crystal & space group & system & functional & remark & result & measured \\
\hline
gallium monosulfide & P$\bar{6}$m2, no. 187 & under biaxial strain of -1.5% in the (0001) plane & GW (G₀W₀@PBE) & - & calculated smallest direct gap 3.112 eV & unstrained GaS (P63/mmc): smallest direct gap 2.92 eV (modulated reflectance at room temperature) \\
WMo$_{2}$C$_{3}$ & P$\bar{6}$m2, no. 187 & pressurized to 3 GPa & PBEsol & without LO-TO splitting & top optical phonon 733 cm-1 & - \\
CaLa$_{2}$HfZn$_{4}$ & R$\bar{3}$m, no. 166 & uniaxial strain ∥ [0001]: +2% & PBEsol & - & mean transverse strain -0.481 % & - \\
MgZn$_{2}$O$_{3}$ & Cm, no. 8 & ordered Cm structure with 44% unlike-atom pairs & rigid-ion Morse (force field) & - & volume 11.8 Å³/atom & - \\
NaAgSe & P4/nmm & - & MACE-MPA-0 (machine-learned potential) & without LO-TO splitting & top optical phonon 161 cm-1 & - \\
Hg$_{4}$SnSeTe$_{4}$ & R3m, no. 160 & - & PBEsol & - & density 9.324 g/cm³; mean distance to the nearest neighbour 2.975 Å; lattice constant a 4.237 Å; lattice constant c 51.91 Å; mean distance from the Hg site to its 6 nearest neighbours 2.999 Å & - \\
monoclinic hafnium(IV) oxide & - & - & vdW-DF-cx & - & hole mass (harmonic mean over directions) 2.286 m_e & - \\
SnGeSiN$_{4}$ & Cm, no. 8 & under biaxial strain of +0.5% in the (001) plane & PBE0@PBE & - & calculated band gap 2.99 eV & - \\
ordered Cd$_{0.25}$Zn$_{0.75}$Se & P3m1, no. 156 & at the lattice parameters of CdZn$_{3}$S$_{4}$ & PBEsol & - & calculated smallest direct gap 1.029 eV & Cd0.25Zn0.75Se (alloy, F-43m): band gap 2.46 eV (film, 15 K, photoluminescence) \\
InGaSSe & - & sheet, +0.5% biaxial strain in its plane & LDA & - & hole mass (harmonic mean over directions) 0.276 m_e; energy relative to the unstrained cell 0.421 meV/atom; mean in-plane stress, positive in tension 0.426 N/m & - \\
ordered Hf$_{0.75}$Zr$_{0.25}$O$_{2}$ & I$\bar{4}$2m, no. 121 & uniaxial [001] strain of -3%, laterally clamped & PBEsol & - & mean distance to the nearest neighbour 2.069 Å; shortest distance from O to its first shell of neighbours 2.065 Å; longest distance from O to its first shell of neighbours 2.558 Å & - \\
Rb4ZnPAs & R3m & - & PBEsol & - & volume 38.4 Å³/atom & - \\
TaWCo$_{6}$ & P$\bar{6}$m2, no. 187 & under biaxial strain of -2% in the (10$\bar{1}$0) plane & PBE & - & mean in-plane stress, positive in tension -10.14 GPa & - \\
V$_{4}$InC$_{3}$ & P6$_{3}$/mmc, no. 194 & - & PBE & - & volume 11.1 Å³/atom & - \\
TaCuAl2 & I4/mmm & +1.12% shear strain between [100] and [001] & EAM (force field) & doubtful: it relaxed to a cell whose proportions differ from the given one's by over 8% & energy relative to the unstrained cell 0.212 meV/atom; shear stress 0.392 GPa & - \\
ordered W$_{0.375}$Mo$_{0.625}$N & Cm, no. 8 & under biaxial strain of -1% in the (001) plane & PBE & - & calculated band gap 0.00 eV & - \\
CoCuIn & P3m1, no. 156 & - & LDA & - & energy of formation 0.11 eV/atom & - \\
stishovite (silicon(IV) oxide) & P4$_{2}$/mnm, no. 136 & - & MACE-MPA-0 (machine-learned potential) & - & energy relative to the P43212 structure 205.8 meV/atom & - \\
smithsonite (zinc(II) carbonate) & - & under biaxial strain of -2% in the (10$\bar{1}$0) plane & PBE & doubtful & strain normal to the (10-10) plane 1.554 % & - \\
ScInGa2O6 & R3 & +0.75% biaxial strain in the (0001) plane & r2SCAN & - & lattice constant a 5.265 Å; lattice constant c 13.71 Å; density 5.980 g/cm³; mean distance to the nearest neighbour 1.980 Å; shortest distance from In to its first shell of neighbours 2.122 Å; longest distance from In to its first shell of neighbours 2.257 Å & - \\
wurtzite magnesium telluride & P6$_{3}$mc, no. 186 & under biaxial strain of -4.5% in the (0001) plane & PBEsol & - & static permittivity 7.8 & unstrained MgTe (β, wurtzite, P63mc): static permittivity 6.1 \\
YInN$_{2}$ & I4$_{1}$/amd, no. 141 & - & LDA & - & mean electron mass 0.20 m_e & - \\
CaSrNF & R3m, no. 160 & under biaxial strain of +0.5% in the (0001) plane & PBEsol & - & strain normal to the (0001) plane -0.345 % & - \\
strontium hafnium oxide & Pm$\bar{3}$m, no. 221 & at the lattice parameters of SrTiO$_{3}$ & PBE & - & bulk modulus 296 GPa & - \\